First-principles data

Compound & Space group & Theory & Computed bandgap [eV] & measured \\
\hline
monoclinic Ge$_{2}$SiS$_{6}$ & C2/c & DFT-HSE06 & 2.88 & - \\
orthorhombic GaZnON & Pmc2$_{1}$ & an optimally tuned hybrid with spin-orbit coupling & 2.16 & - \\
rhombohedral PbCs$_{6}$F$_{8}$ & R$\bar{3}$ & PBE0 & 6.79 & - \\
Li2ZrP2 & P-3m1 & TASK & 0.21 & - \\
trigonal Ir$_{2}$PdF$_{9}$ & P321 & DFT-r2SCAN & 0.00 & - \\
hexagonal MoW$_{7}$Se$_{16}$ & P$\bar{6}$m2 & an optimally tuned hybrid with spin-orbit coupling & 1.27 & - \\
scheelite-type ZrGeO$_{4}$ & - & G0W0 with spin-orbit coupling & 6.32 & - \\
monoclinic ZnGeAsP & Cc & DFT-r2SCAN & 1.15 & - \\
rhombohedral Lu$_{2}$C & R$\bar{3}$m & vdW-DF-cx & 0.00 & - \\
tetragonal AlInAg$_{2}$Se$_{4}$ & I$\bar{4}$ & DFT-r2SCAN & 1.05 & - \\
Ga$_{5}$Lu$_{3}$O$_{12}$ garnet & - & G0W0 with spin-orbit coupling & 5.86 & optical gap 5.53 eV (295 K, absorption onset) \\
LaAs2 & P21/c & DFT-HSE06 & 0.40 & - \\
monoclinic BeSiAsP & Cc & G0W0 with spin-orbit coupling & 1.92 & - \\
orthorhombic PNF$_{2}$ & Cmc2$_{1}$ & rev-vdW-DF2 & 5.62 & - \\
Ag2GeTe2Se & Imm2 & DFT-r2SCAN & 0.00 & - \\
cubic Ga$_{4}$AsP$_{3}$ & P$\bar{4}$3m & DFT-HSE06 & 1.94 & GaP0.75As0.25 (alloy, F-43m): band gap 2.12 eV (300 K, indirect, single-crystal epitaxial film, optical measurement) \\